Computed values

## InScO3 (space group C2/m)
LDA results
formation energy from the elements: -2.8 eV atom⁻¹

## PdPtGe2 (space group Pmc21)
PBEsol results
formation energy from the elements: -0.5 eV atom⁻¹

## PtNiGeSi (space group Pmn21, no. 31)
PBE results
formation energy from the elements: -0.5 eV atom⁻¹

## Ta3NbCo8 (space group P3m1, no. 156)
PBEsol results
formation energy from the elements: -0.2 eV atom⁻¹

## Ta6AlSnC4 (space group P-6m2, no. 187)
LAK results
remark: doubtful: it includes the strain energy of another functional's geometry
formation energy from the elements: -0.5 eV atom⁻¹

## CuIn5O8 (space group F-43m, no. 216)
PBEsol results
remark: doubtful: it includes the strain energy of another functional's geometry
formation energy from the elements: -1.4 eV atom⁻¹

## Sn3S4Se2 (space group P3m1, no. 156)
PET-MAD-S 1.6+D3(BJ) (machine-learned potential) results
formation energy from the elements: -0.5 eV atom⁻¹

## Ba3Cd2Bi3 (space group P-4m2, no. 115)
PBE+D3(BJ) results
remark: doubtful: it includes the strain energy of another functional's geometry
formation energy from the elements: -0.5 eV atom⁻¹

## KSbS2 (space group R-3m)
LDA results
remark: doubtful: it includes the strain energy of another functional's geometry
formation energy from the elements: -0.8 eV atom⁻¹

## MoSi3C4 (space group P3m1, no. 156)
PBEsol results
formation energy from the elements: 0.0 eV atom⁻¹

## CdZn3Te4 (space group Cm, no. 8)
LDA results
remark: doubtful: it includes the strain energy of another functional's geometry
formation energy from the elements: -0.4 eV atom⁻¹

## CuWO3 (space group Pm-3m, no. 221)
LAK results
remark: doubtful: it includes the strain energy of another functional's geometry
formation energy from the elements: -1.5 eV atom⁻¹

## HfGeZr2O8 (space group P-42m, no. 111)
PBE results
formation energy from the elements: -3.0 eV atom⁻¹

## Cu2ZnSnS4 (space group I-42m, no. 121)
MACE-MPA-0+D3(BJ) (machine-learned potential) results
formation energy from the elements: -0.5 eV atom⁻¹
expt.: Cu2ZnSnS4 (I-4): formation enthalpy = -467.6 kJ/mol

## SiGe (space group Imm2, no. 44)
PBE results
formation energy from the elements: 0.0 eV atom⁻¹

## Zr4NbN5 (space group R-3m, no. 166)
SCAN results
remark: doubtful: it includes the strain energy of another functional's geometry
formation energy from the elements: -1.8 eV atom⁻¹

## TaNb3P4 (space group Cmmm, no. 65)
PET-OMat-S (machine-learned potential) results
formation energy from the elements: -0.5 eV atom⁻¹

## ZrWO5 (space group I4mm, no. 107)
PBE results
formation energy from the elements: -2.6 eV atom⁻¹

## BaCrSb2 (space group I4/mmm, no. 139)
r²SCAN results
remark: doubtful: it includes the strain energy of another functional's geometry
formation energy from the elements: -0.6 eV atom⁻¹

## SnSi3Ge4 (space group Cm, no. 8), Cm order with 46% unlike pairs
PBEsol results
remark: doubtful: it includes the strain energy of another functional's geometry
formation energy from the elements: 0.1 eV atom⁻¹

## TiMoAl4 (space group P2/c, no. 13)
PBEsol results
formation energy from the elements: -0.2 eV atom⁻¹

## cubic perovskite LiSrH3
PBEsol results
formation energy from the elements: -0.6 eV atom⁻¹

## ZnIn2SiO6 (space group I4/m)
PW91 results
remark: doubtful: it includes the strain energy of another functional's geometry
formation energy from the elements: -1.6 eV atom⁻¹

## LaLuTa2O8 (space group P2, no. 3)
PBEsol results
remark: doubtful: it includes the strain energy of another functional's geometry
formation energy from the elements: -3.3 eV atom⁻¹